## rhombohedral MgSc2GeO6 [R3, #146], lattice fixed to that of MgSc2HfO6
DFT (r2SCAN) results
mean nearest-neighbour distance: 2.001 Å
⟨d⟩ from the Ge site to its 6 NNs: 1.962 Å

## MgB2GeO6 [R-3], +3% shear strain between [1-100] and [0001]
TPSS results
remark: doubtful
m_e*: 1.08 m_e

## orthorhombic Sr2Os4GeP3 [Amm2, #38]
DFT (r2SCAN) results
longest Os–X distance (X = first-shell neighbor): 2.466 Å

## monoclinic Sr2IrAl2 [C2/m, #12]
MACE-MPA-0 (machine-learned potential) results
arithmetic mean of the Voigt and Reuss shear moduli: 20.69 GPa
modulus of elasticity (Hill average): 52.86 GPa
Poisson's ratio ν_H in the Hill approximation: 0.278
longitudinal sound speed in the polycrystalline material: 3.601 km/s
aggregate shear-wave velocity V_S: 1.998 km/s
Debye temperature from elastic wave velocities: 220.8 K

## tetragonal Ru2CoNiAl4 [P4mm, #99]
MACE-MPA-0 (machine-learned potential) results
incompressibility: 183 GPa

## ReNiSn [P-43m], at 5 GPa
DFT (r2SCAN) results
remark: doubtful
mean atomic volume: 16 Å³/atom

## tetragonal CaRhC [P4_2/mmc, #131]
DFT (r2SCAN) results
real refractive index (193 nm): 1.482
193 nm extinction coefficient: 0.994

## TlPbI3 [Cmcm]
HSE06@PBE results
theoretical minimum direct band gap: 2.771 eV
experimental value: band gap 2.23 eV (powder, 295 K, diffuse reflectance)

## monoclinic HgSb2SeSCl2 [Cm, #8], under biaxial strain of -1% in the (100) plane
DFT (r2SCAN) results
remark: doubtful: two programs disagree under PBEsol
theoretical VBM–CBM gap: 1.1 eV

## rhombohedral KOsF6 [R-3, #148]
DFT (r2SCAN) results
magnetization M: 0.4 μB/atom

## monoclinic Cd5BeS3Te3 [Cm, #8]
DFT (PBEsol) results
formation energy: -0.5 eV/atom

## tetragonal Pb2CdSSe2 [I4mm, #107]
DFT (r2SCAN) results
formation energy: -0.6 eV/atom

## CO2-V
Hartree-Fock results
elastic stiffness constant C33: 411.7 GPa
elastic stiffness constant C44: 215.1 GPa
Poisson's ratio ν_H in the Hill approximation: 0.156
longitudinal sound speed in the polycrystalline material: 11.23 km/s
aggregate shear-wave velocity V_S: 7.172 km/s
Debye temperature from elastic wave velocities: 1203 K
experimental value: CO2 (Pa-3): Poisson's ratio 0.26 (80 K), longitudinal speed of sound 2.9 km/s (80 K, sound velocity measurement by Yamashita and Kato), transverse speed of sound 1.65 km/s (80 K, sound velocity measurement by Yamashita and Kato); CO2 (solid, Pa-3): Debye temperature 140 K (calorimetric, from low-temperature heat capacity)

## fergusonite YNbO4 [C2/c, #15]
DFT (r2SCAN) results
harmonic mean of the directional hole effective masses: 1.823 m_e
arithmetic mean of the Voigt and Reuss shear moduli: 63.46 GPa
modulus of elasticity (Hill average): 166.9 GPa
Poisson's ratio ν_H in the Hill approximation: 0.315
longitudinal sound speed in the polycrystalline material: 6.524 km/s

## hexagonal ordered Mo0.5W0.5N2 [P-6m2, #187], under biaxial strain of +3% in the (11-20) plane
DFT (r2SCAN) results
remark: doubtful: two programs disagree under PBEsol
m_e*: 0.48 m_e

## stannite-type Cu2ZnGeSe4, +1% strain applied along the [110] axis
PET-OMAD-S (machine-learned potential) results
mean atomic volume: 21 Å³/atom
experimental value: unstrained Cu2ZnGeSe4 (I-42m): volume 21.73 Å³/atom (diffraction)